First-principles data

r2SCAN+rVV10 run on ScCoSn4 (Fmmm), Rh substituting for Co, 1 in 4 finished: substitutional energy = -1.42 eV
LDA run on scheelite-type ZrGeO₄, substitutional Ga on the Zr site, 1 in 8 (remark: doubtful) finished: cell spin magnetic moment = 0.439 μ_B, maximum site-projected spin moment = 0.030 μ_B
rVV10 run on HfZrVS₆ (R3, No. 146), neutral Hf self-interstitial, 36-atom cell, from the pure elements finished: formation enthalpy = -3.87 eV
HSE06+D3 run on Bi₂Se₂Te (R3m, No. 160), 2D sheet, 3 layers finished: calculated lowest direct bandgap = 0.422 eV [measured: bulk Bi2Se2Te (alloy, R-3m): band gap 0.25 eV (ARPES at 10-80 K)]
AM05 run on RuIr₂NiAl₄ (P4mm, No. 99), substitutional Pt on the Ir site (14-fold site), 1 in 8 (remark: doubtful: it includes the strain energy of another functional's geometry) finished: substitutional energy = 0.17 eV
r2SCAN+SOC run on RuCu₅(1 0 0) (C2/m, No. 12), 3.8 Å film finished: calculated electronic band gap = 0.00 eV
HSE06 run on Zn₁₂Si₅GeO₂₄ (P1, No. 1) finished: hole effective mass mh* harmonically averaged over directions = 3.068 m_e
vdW-DF2 run on Fr₆Ga₈Sn (Cm, No. 8), far pair (remark: doubtful: it includes the strain energy of another functional's geometry) finished: binding energy Eb of the defect pair (negative for attraction) = -0.268 eV
PBEsol run on AuCu4Sn3 (Pmm2) finished: DOS near EF (about ±0.4 eV) = 0.404 states/eV per atom
PBEsol run on Ni₇Cu₂ (P3̄1m, No. 162) (remark: without LO-TO splitting) finished: ω_max(Γ) = 279 1/cm
r2SCAN run on Sr₃Mg₂Zn₇(1 0 0) (C2/m, No. 12), 14.0 Å film finished: work function = 3.02 eV
mBEEF run on TiCuAl₄ (I4/mmm, No. 139) finished: DOS near EF (about ±0.4 eV) = 0.719 states/eV per atom
evGW@r2SCAN run on SnGe₃SeTe₃ (Pm, No. 6) finished: calculated width of the largest electronic gap close to EF = 0.472 eV, calculated HOMO-LUMO energy gap ΔEHL = 0.472 eV
HISS run on Sc₄Ge₃ (I4̄3d, No. 220), substitutional Sn on the Ge site, 16.7% Sn finished: DOS near EF (about ±0.4 eV) = 0.356 states/eV per atom
HSE06 run on Sn₂Si₉C (P3m1, No. 156), substitutional P on the Si site (site 6 of 9), 1 in 27 finished: DOS near EF (about ±0.4 eV) = 0.177 states/eV per atom
r2SCAN run on ScPdZn4 (F-43m), neutral H interstitial, 24-atom cell, from the pure elements finished: formation enthalpy = 0.71 eV
r2SCAN+SOC run on NbNiGe (I4/mmm) finished: DOS near EF (about ±0.4 eV) = 0.614 states/eV per atom
PET-OMat-S (machine-learned potential) run on Zr2Co2Sn (P4/mbm), (100) surface, 3.5 Å film finished: surface energy per unit area = 1.54 J/m²
MS1 run on YAu₂Ga₂(1 0 0) (P4/nmm, No. 129), 8.5 Å film (remark: doubtful: it includes the strain energy of another functional's geometry) finished: surface energy per unit area = 1.18 J/m²
HSE06 run on Sc₅Fe₂Cu (Fmmm, No. 69), substitutional Au on the Cu site, 1 in 4 finished: substitutional energy = -2.04 eV
PBEsol run on Eu₂ZnIn₃ (Cm, No. 8) finished: mean separation ⟨d⟩ between indium and its 10 closest neighbors = 3.195 Å, mean separation ⟨d⟩ between zinc and its 10 closest neighbors = 3.153 Å
PBEsol+SOC run on Fe₇InN₂ (Fm3̄m, No. 225) finished: DOS near EF (about ±0.4 eV) = 1.092 states/eV per atom, maximum site-projected spin moment = 2.985 μ_B, maximum absolute site-resolved orbital moment m_orb = 0.107 μ_B
HSE06 run on InAl₅(1 1 0) (P4/mmm, No. 123), 10.4 Å film finished: calculated electronic band gap = 0.00 eV
PBEsol run on AgCuS(1 0 0) (Pnma, No. 62), 4.0 Å film finished: surface energy per unit area = 0.69 J/m²